{"compound": "BaSrZr2O6", "space_group": "R3m", "method": "rigid-ion Morse (force field)", "remark": "doubtful", "longitudinal speed of sound in a polycrystal [km/s]": 7.447, "transverse speed of sound in a polycrystal [km/s]": 4.232, "elastic Debye temperature [K]": 573.3}
{"compound": "GaB3N2P2", "space_group": "Amm2", "system": "at 1.5 GPa", "method": "GGA-PBEsol", "longest distance from N to its first shell of neighbours [Å]": 1.887, "change in volume [%]": -0.878}
{"compound": "SbInP2", "space_group": "Cm", "method": "PET-OMat-S (machine-learned potential)", "volume [Å³ per atom]": 25.2}
{"compound": "InGa2As3", "space_group": "Imm2", "system": "uniaxial [001] strain of +3%", "method": "GFN1-xTB (tight binding)", "remark": "without LO-TO splitting", "highest zone-center phonon [cm⁻¹]": 249}
{"compound": "LuLaRu6Si4", "space_group": "P6/mmm", "system": "pressure: 3 GPa", "method": "r2SCAN meta-GGA", "volume [Å³ per atom]": 16.0}
{"compound": "NaSrTa2O6", "space_group": "Cmmm", "system": "+2% biaxial strain parallel to (001)", "method": "DFT-LDA", "lattice constant a [Å]": 7.992, "lattice constant b [Å]": 8.016, "lattice constant c [Å]": 3.950, "density [g/cm³]": 7.460, "mean distance to the nearest neighbour [Å]": 2.138, "shortest distance from O to its first shell of neighbours [Å]": 1.975}
{"compound": "ScInAl2O6", "space_group": "R3", "method": "GGA-PBEsol", "remark": "without LO-TO splitting", "highest zone-center phonon [cm⁻¹]": 678}
{"compound": "Ta2Ru2IrCo3", "space_group": "C2/m", "method": "GGA-PBEsol", "volume [Å³ per atom]": 13.2}
{"compound": "cubic tungsten trioxide", "system": "-1% biaxial strain parallel to (001)", "method": "GW (G0W0 from PBE)", "theoretical band gap [eV]": 1.08, "experiment": "unstrained WO3 (phase not stated): band gap 2.6 eV (direct)"}
{"compound": "LiBr2F", "space_group": "P4/mmm", "method": "revTPSS", "volume [Å³ per atom]": 22.3}
{"compound": "Ta2NbP3", "space_group": "P-6", "method": "GGA-PBE", "density [g/cm³]": 8.393, "mean distance to the nearest neighbour [Å]": 2.440, "lattice constant a [Å]": 6.214, "lattice constant c [Å]": 3.240, "mean distance from the P site to its 5 nearest neighbours [Å]": 2.495}
{"compound": "MnVO2S2", "space_group": "Pm", "method": "GGA-PBE", "theoretical band gap [eV]": 0.00}
{"compound": "Ag2CuSn", "space_group": "Pmm2", "system": "+2% biaxial strain in the (001) plane", "method": "GGA-PBE", "longest distance from Cu to its first shell of neighbours [Å]": 3.086, "strain normal to the (001) plane [%]": -2.169}
{"compound": "dimanganese phosphide (Mn2P)", "space_group": "P-62m", "system": "FM spin arrangement", "method": "GGA-PBEsol", "spin polarisation near the Fermi level [%]": 40.97, "largest spin moment on one atom [μB]": 2.547, "experiment": "Mn2P (hexagonal, P-62m): ordered moment 0.02 μB (for Mn, 4.2 K, Mn I site)"}
{"compound": "Mn2NiSi", "space_group": "I-4m2", "method": "GGA-PBEsol", "remark": "doubtful", "magnetic moment [μB per atom]": 0.11}
{"compound": "Al2B4N5P", "space_group": "Cm", "method": "r2SCAN meta-GGA", "remark": "doubtful: it includes the strain energy of another functional's geometry", "formation energy [eV per atom]": -0.75}
{"compound": "TiTaNbC3", "space_group": "P3m1", "system": "lattice fixed to that of VTaNbC3", "method": "GGA-PBEsol", "theoretical band gap [eV]": 0.00}
{"compound": "Pb2SnHf3O9", "space_group": "P4/mmm", "method": "MACE-MPA-0 (machine-learned potential)", "lowest optical phonon at the zone centre (negative if imaginary) [cm⁻¹]": -138.3}
{"compound": "zinc-blende gallium bismuthide", "space_group": "F-43m", "method": "DFT-LDA", "Poisson's ratio (Hill average)": 0.274, "longitudinal speed of sound in a polycrystal [km/s]": 3.233, "transverse speed of sound in a polycrystal [km/s]": 1.804, "elastic Debye temperature [K]": 191.2}
{"compound": "γ-gallium selenide", "method": "LDA+SOC", "theoretical smallest direct gap [eV]": 0.550, "experiment": "band gap 2.1 eV (Photoluminescence)"}
{"compound": "ordered LiTa0.5Nb0.5O3", "space_group": "R-3", "method": "GGA-PBE", "hole mass (harmonic mean over directions) [m_e]": 1.849, "shear modulus (Hill average) [GPa]": 98.53, "Young's modulus (Hill average) [GPa]": 240.5, "elastic constant C11 [GPa]": 264.5, "elastic constant C12 [GPa]": 50.40}
{"compound": "CuSnO2", "space_group": "P4mm", "system": "+3% biaxial strain in the (001) plane, other dimensions held", "method": "rev-vdW-DF2", "remark": "doubtful", "density of states within about 0.2 eV of the Fermi level [states/eV per atom]": 0.532, "mean Fermi velocity [10⁵ m/s]": 2.722}
{"compound": "ordered ScGa0.5Al0.5O3", "space_group": "P-6m2", "system": "-1.5% biaxial strain parallel to (10-10)", "method": "GGA-PBEsol", "energy relative to the unstrained cell [meV/atom]": 5.033, "mean in-plane stress, positive in tension [GPa]": -4.828}
{"compound": "tetragonal hafnium oxide", "system": "uniaxial [001] strain of -1.2%", "method": "AM05", "theoretical smallest direct gap [eV]": 4.576, "experiment": "unstrained HfO2 (monoclinic, P21/c): smallest direct gap 5.61 eV (powder, 300 K, diffuse reflectance)"}